Computed values

1. V4CuO11 (Cm): PBE+U volume per atom 12.3 Å³/atom
2. AuCuF2 (R3m), at 1.5 GPa: DFT (PBE) average Fermi velocity 0.953 10⁵ m/s, maximum spin magnetic moment on a single atom 0.186 Bohr magnetons
3. BiFeSrBaO6 (F-43m), uniaxial strain ∥ [110]: +1%: DFT (PBE) (remark: not the ground state) net magnetization 0.30 μB per atom
4. Cs2TiCl3Br3 (R3m), at 3 GPa: hybrid DFT (HSE06) calculated lowest direct band-gap energy E_dir 2.706 eV
5. AlCuIr (Fmmm): MACE-MPA-0 (machine-learned potential) (remark: without LO-TO splitting) highest phonon wavenumber at q = 0 (without LO–TO splitting) 366 cm⁻¹
6. AuTe2I (Pmma), +3% equibiaxial strain in (010): SCAN (remark: doubtful) density of electronic states g(E) within roughly 0.2 eV on either side of the Fermi level 0.126 states/eV per atom
7. InB2N2P (Cm): SCAN (remark: doubtful: it includes the strain energy of another functional's geometry) formation enthalpy -0.24 eV/atom
8. MnPtPd2Ni4 (P4mm): DFT (r2SCAN) calculated energy gap 0.00 eV
9. B2 cobalt aluminide: DFT (PBEsol) (remark: doubtful) average Fermi velocity 2.929 10⁵ m/s
10. WVS2Te2, sheet, on the lattice of WMoS2Te2: DFT (r2SCAN) density of electronic states g(E) within roughly 0.2 eV on either side of the Fermi level 0.345 states/eV per atom, electron spin polarization in an energy window around EF -40.21 %, maximum spin magnetic moment on a single atom 0.761 Bohr magnetons
11. C11b niobium disilicide: DFT (PBEsol) density of electronic states g(E) within roughly 0.2 eV on either side of the Fermi level 0.311 states/eV per atom, average Fermi velocity 6.808 10⁵ m/s
12. SnSi5C6 (P3m1), uniaxial strain ∥ [11-20]: +3%: DFT (PBE) harmonic average of the effective mass of holes over crystal directions 0.616 m_0
13. fluorite-type CuAl2: DFT (LDA) volume per atom 15.4 Å³/atom; vs measured: CuAl2 (I4/mcm): volume 14.96 Å³/atom (diffraction)
14. SnGeSb4S8, atomically thin sheet: DFT (PBEsol) EA 5.12 eV
15. InS (indium monosulfide), atomically thin sheet, uniaxial strain of +1.2% parallel to the shortest primitive vector: CHGNet 0.3.0 (machine-learned potential) E_strained − E_unstrained 0.331 meV per atom, uniaxial stress (tension positive) 0.237 N/m
16. InLuLi2O4 (I-4m2), same cell size and shape as Li2ScInO4: SevenNet-l3i5 (machine-learned potential) (remark: without LO-TO splitting) highest phonon wavenumber at q = 0 (without LO–TO splitting) 563 cm⁻¹
17. K5CuSb2 (R-3m), -1.2% biaxial strain in the (0001) plane: DFT (PBEsol) volume per atom 34.1 Å³/atom
18. In2Ti3Zr3C2 (P-4m2), +2.25% (001) biaxial strain, out-of-plane dimension fixed: DFT (PBEsol) density of electronic states g(E) within roughly 0.2 eV on either side of the Fermi level 0.699 states/eV per atom, E_strained − E_unstrained 18.14 meV per atom, avg. in-plane stress (+ = tension) 7.315 GPa
19. NbHfO4 (P21/c): SevenNet-0 (machine-learned potential) (remark: without LO-TO splitting) highest phonon wavenumber at q = 0 (without LO–TO splitting) 611 cm⁻¹
20. zinc blende indium antimonide: DFT (PBEsol) volume per atom 34.7 Å³/atom; vs measured: volume 33.85 Å³/atom (diffraction)
21. AlScYN3 (I4mm): DFT (PBE) volume per atom 12.0 Å³/atom
22. TaWMo2Se8 (Cm), +1.5% uniaxial strain along [001]: PBE+D3(BJ) maximum distance from Mo to its first-shell neighbors 2.556 Å, mean transverse strain ε_trans -0.261 %
23. TaZrCSi (R3m): PET-OMat-S (machine-learned potential) single-crystal elastic constant C44 12.75 GPa, polycrystalline Poisson's ratio ν (Hill average) 0.403
24. AuRuMoAl (F-43m), at a pressure of 2 GPa: DFT (PBE) density of electronic states g(E) within roughly 0.2 eV on either side of the Fermi level 0.814 states/eV per atom, average Fermi velocity 2.270 10⁵ m/s